Q: What does SevenNet-0 (machine-learned potential) give for a Va_O⁰ center (next to 3 In and 1 Zn) in cubic In4ZnCdO8 in F-43m (28-atom cell, from the pure elements)?
A: The formation energy is 3.83 eV.

Task: estimate the PET-MAD-S 1.6 (machine-learned potential) result for rhombohedral GeBiSbTe4 in R3m (remark: doubtful: it includes the strain energy of another functional's geometry).
Answer: E_f -0.15 eV/atom

Task: estimate the rev-vdW-DF2 result for a Va_O⁰ center in orthorhombic chromium(III) oxide chloride in Pmmn (24-atom cell).
Answer: M_tot per cell 24 μB and maximum local spin moment 2.853 μB

Q: What does PET-OMat-S (machine-learned potential) give for a Sb_Sn center (site 1 of 2) in monoclinic Sn2Si3GeN8 in Pm (1 in 4)?
A: The energy of substitution is 1.41 eV.

Q: What does GGA-PBEsol give for the (100) tetragonal TiYGe surface in P4/nmm (4.0 Å film)?
A: The mean density of states in a window of roughly ±0.2 eV centred on E_F is 1.795 states/eV per atom.

Q: What does GGA-PBE give for tetragonal RhIr3 in I4/mmm?
A: The mean density of states in a window of roughly ±0.4 eV centred on E_F is 1.013 states/eV per atom.

Task: estimate the r²SCAN result for rhombohedral Si7C in R3 (remark: doubtful).
Answer: mean density of states in a window of roughly ±0.4 eV centred on E_F 0.111 states/eV per atom and enthalpy of mixing ΔH_mix with respect to pure Ia-3 silicon and Ia-3 carbon 52.98 meV per atom

Task: estimate the SevenNet-l3i5 (machine-learned potential) result for a Cu_i⁰ center in tetragonal Ge5SiN8 in I-4 (28-atom cell, from the pure elements).
Answer: formation energy 4.14 eV

Q: What does GGA-PBEsol give for an I_S center in rhombohedral Be3CdSSe3 in R3m (1 in 4) (remark: doubtful)?
A: The M_tot per cell is 0.221 μB and the maximum local spin moment is 0.006 μB.

Q: What does r²SCAN give for α-moly disilicide in I4/mmm?
A: The mean density of states in a window of roughly ±0.2 eV centred on E_F is 0.071 states/eV per atom.

Task: estimate the r²SCAN result for the (100) tetragonal Ni2HfSi2 surface in I4/mmm (5.6 Å film).
Answer: vacuum work function 4.69 eV

Q: What does r²SCAN give for the (11-20) hexagonal titanium monosulphide surface in P-6m2 (6.4 Å film) (remark: doubtful: it includes the strain energy of another functional's geometry)?
A: The specific surface energy is 1.76 J m⁻².

Task: estimate the GGA-PBE result for the (11-20) hexagonal BiPd2Sb surface in P-6m2 (6.3 Å film).
Answer: mean density of states in a window of roughly ±0.2 eV centred on E_F 0.702 states/eV per atom

Task: estimate the GGA-PBE result for the (100) ferroelectric orthorhombic zirconium(IV) oxide surface (5.3 Å film).
Answer: E_vac − E_VBM 7.27 eV

Q: What does HSE give for a sheet of TiPtSe2Te2 (remark: doubtful)?
A: The E_vac − E_VBM is 5.12 eV.

Q: What does PET-OMat-S (machine-learned potential) give for a Va_Ta⁰ center in cubic Ta3ZrC4 in Pm-3m (32-atom cell, from the pure elements)?
A: The formation energy is 4.46 eV.

Q: What does PBEsol+D3(BJ) give for the (100) surface of GaSb in I-4m2 (16.3 Å film)?
A: The calculated bandgap energy is 0.00 eV.
Measurements on bulk GaSb (zincblende, F-43m) find a band gap of 0.75 eV (300 K).

Q: What does r²SCAN give for a Va_Li⁰ center in ferroelectric lithium metaniobate (40-atom cell, from the pure elements)?
A: The formation energy is 5.68 eV.

Task: estimate the r2SCAN+D3(BJ) result for orthorhombic dicopper sulfate in Fddd.
Answer: unit-cell parameter a 4.317 Å, unit-cell parameter b 10.90 Å, lattice parameter c 14.50 Å, density 4.343 g/cc, average nearest-neighbor distance 1.600 Å and mean layer spacing 3.625 Å
When it is measured, a = 4.748 Å (diffraction, on the paper's own axes) and the density is 3.605 g/cm³.

Task: estimate the r²SCAN result for the (11-20) hexagonal tantalum(III) nitride surface in P-6m2 (4.4 Å film).
Answer: vacuum work function 4.24 eV
In the lab, TaN (phase not stated) shows a work function of 4.3 eV (film, approximate, gate metal).

Q: What does PET-OMat-S+D3(BJ) (machine-learned potential) give for monoclinic Sn2ZrHfS4Se4 in C2/m?
A: The compression modulus is 36 GPa.

Task: estimate the GGA-PBEsol result for monoclinic Ni2Fe5 in C2/m.
Answer: unit-cell parameter a 8.238 Å, unit-cell parameter b 2.434 Å, lattice parameter c 7.682 Å, density 8.626 g/cc, average nearest-neighbor distance 2.428 Å and angle β between the conventional lattice vectors a and c 97.53 deg

Task: estimate the PET-OMat-S (machine-learned potential) result for the (100) orthorhombic palladium monosilicide surface (5.6 Å film).
Answer: specific surface energy 1.34 J m⁻²

Task: estimate the GGA-PBEsol result for tetragonal Co2SiGe in P4/mmm.
Answer: density 8.092 g/cc, average nearest-neighbor distance 2.442 Å, average distance from Si to its 8 nearest neighbors 2.442 Å and average distance from Ge to its 8 nearest neighbors 2.442 Å

Q: What does r²SCAN give for the (110) CsCl-type NiBe surface (3.7 Å film)?
A: The average nearest-neighbor distance is 2.205 Å, the geometric slab thickness excluding atomic radii is 1.878 Å and the shortest nearest-neighbor distance is 2.205 Å.

Q: What does r²SCAN give for orthorhombic Cd4Se3Te in Pmm2?
A: The calculated maximum gap around the Fermi energy is 0.839 eV and the calculated energy gap between occupied and unoccupied states is 0.839 eV.

Q: What does MS2 give for a Na_Li center in tetragonal Ti2LiO4 in I41/amd (1 in 4)?
A: The mean density of states in a window of roughly ±0.4 eV centred on E_F is 0.334 states/eV per atom.

Q: What does HSE06@PBE give for F substituting for O (site 1 of 3) in a sheet of PAsO4 (1 in 16) (remark: doubtful)?
A: The CBM depth below vacuum is 3.90 eV.

Q: What does LAK give for InGa2Al3N6 in Cm?
A: The calculated maximum gap around the Fermi energy is 2.820 eV and the calculated energy gap between occupied and unoccupied states is 2.820 eV.

Task: estimate the GGA-PBE result for HfWC in P3m1 (remark: doubtful: it includes the strain energy of another functional's geometry).
Answer: E_f -0.44 eV/atom

Q: What does PBE+D3(BJ) give for a 2D form of monoclinic ReMo2S6 in Cm (2 layers)?
A: The vacuum work function is 4.22 eV.

Q: What does HSE03 give for a Va_As⁰ center in zircon-type lutetium orthoarsenate (48-atom cell)?
A: The calculated maximum gap around the Fermi energy is 2.171 eV, the calculated energy gap between occupied and unoccupied states is 1.576 eV, the M_tot per cell is 1 μB and the maximum local spin moment is 0.315 μB.